Calculated properties

When TaNi3 [Pmmn, #59] is calculated with revTPSS, the electronic DOS in a window of about ±0.2 eV centered on the Fermi energy is 0.618 states/eV per atom. When ordered Cs1.5Li1.5As [R-3m, #166] is calculated with DFT-PBEsol, the average volume per atom is 32.8 Å³ per atom. We ran rev-vdW-DF2 on tin(IV) sulfide [R-3m, #166] (external pressure of 3 GPa) and found that its calculated direct band gap is 1.385 eV. Experimentally, SnS2 (CdI2 type, P-3m1) at ambient pressure has a smallest direct gap of 2.88 eV (single crystal, forbidden direct transitions, optical absorption). We ran MACE-MPA-0 (machine-learned potential) on Sc3In3TiSe8 [R-3m, #166] and found that its min. optical phonon freq. at Γ (imag. as negative) is 29.67 cm-1. We ran DFT-PBEsol on Fe6BSi2 [P-62m, #189] and found that its electronic DOS in a window of about ±0.2 eV centered on the Fermi energy is 0.618 states/eV per atom, its spin polarization P close to the Fermi level is -36.81 %, its VRH shear modulus G is 98.87 GPa, its E_Hill is 257.6 GPa, its elastic stiffness constant C11 is 352.2 GPa and its elastic stiffness constant C12 is 184.3 GPa. We ran DFT (LDA) on In2Al5Sb6As [R3m, #160] (remark: doubtful: it includes the strain energy of another functional's geometry) and found that its heat of formation is -0.13 eV atom⁻¹. When matlockite-type BaFI [P4/nmm] is calculated with PBE0, the calculated direct band gap is 5.609 eV. When NaCuSe [Cmme, #67] is calculated with TM, the average volume per atom is 23.5 Å³ per atom. As measured, NaCuSe (P4/nmm) has a volume of 19.11 Å³/atom (diffraction). When wolframite-type gallium tantalate ((010)-plane biaxial strain: +2%, cell clamped out of plane) is calculated with DFT-HSE06, the calculated direct band gap is 5.218 eV and the ⟨σ∥⟩ (tension positive) is 9.783 GPa. When CaLaGaSn [Amm2, #38] is calculated with PET-OMat-S (machine-learned potential), the min. optical phonon freq. at Γ (imag. as negative) is 72.83 cm-1. We ran DFT-PBEsol on Zn3NbAu4 [P4/mmm, #123] and found that its elastic stiffness constant C33 is 178.8 GPa, its elastic stiffness constant C44 is 73.56 GPa, its isotropic Poisson ratio (VRH) is 0.374, its isotropic aggregate VP is 3.880 km s⁻¹, its shear sound speed (polycrystalline) is 1.741 km s⁻¹ and its Debye temperature from elastic constants is 233.3 K. When gadolinium dicarbide [C2/c, #15] is calculated with DFT-PBEsol, the a-axis length is 6.303 Å, the b-axis lattice constant is 4.108 Å, the lattice constant c is 6.731 Å, the D_calc is 7.147 g/cm^3, the average distance from each atom to its closest neighbor is 1.668 Å and the cell angle beta (conventional cell) is 104.8 deg. In experiments on GdC2 (I4/mmm), the density is 6.939 g/cm³ (X-ray). When Cd2PtO4 [Cmmm, #65] is calculated with WC, the VRH shear modulus G is 47.23 GPa, the E_Hill is 125.9 GPa, the isotropic Poisson ratio (VRH) is 0.333, the isotropic aggregate VP is 4.790 km s⁻¹ and the shear sound speed (polycrystalline) is 2.398 km s⁻¹. We ran MEAM (force field) on Fe3Co [Immm, #71] ((010) biaxial strain, ε = +3%) and found that its strain energy is 22.44 meV/atom and its ⟨σ∥⟩ (tension positive) is 9.628 GPa. We ran SCAN on Rh2Pt3 [R-3m] and found that its electronic DOS in a window of about ±0.2 eV centered on the Fermi energy is 1.547 states/eV per atom. When half-Heusler MnPtSn is calculated with DFT-HSE06, the electronic DOS in a window of about ±0.2 eV centered on the Fermi energy is 0.441 states/eV per atom, the spin polarization P close to the Fermi level is -20.06 % and the maximum local spin moment is 4.332 μB. Measurements on MnPtSn (F-43m) find an ordered moment of 3.52 μB (cubic half-Heusler, for Mn, 2 K, powder neutron diffraction). We ran SOGGA on HgInPTe [R3m, #160] and found that its average volume per atom is 29.2 Å³ per atom. When PbCdSn2S4 [Imma, #74] is calculated with DFT-HSE06, the calculated energy band gap is 0.00 eV. When ordered ScTa0.5Nb0.5O4 [Pnc2, #30] ((001) biaxial strain, ε = +1.2%) is calculated with DFT-r2SCAN, the longest center-to-vertex distance in the Nb coordination polyhedron is 2.157 Å and the strain perpendicular to the (001) plane is -0.979 %. When ordered Sn2Si2H3Cl5 [P-1, #2] is calculated with HSE06+D3, the calculated energy band gap is 4.27 eV. When carbon diselenide [Pbcn, #60] is calculated with rVV10 (remark: doubtful), the hole effective mass (harmonic mean over directions) is 0.662 m₀. When ordered MgSnP1.5As0.5 [C2, #5] is calculated with DFT (LDA), the CBM effective mass is 0.11 m₀. When YSO [P1, #1] is calculated with BLYP, the heat of formation is -2.51 eV atom⁻¹. We ran SevenNet-l3i5 (machine-learned potential) on SrCaIrGaO6 [Cm, #8] (uniaxially strained by +2% along [001]) and found that its strain energy is 2.793 meV/atom and its longitudinal stress in uniaxial tension (+) or compression (−) is 3.750 GPa.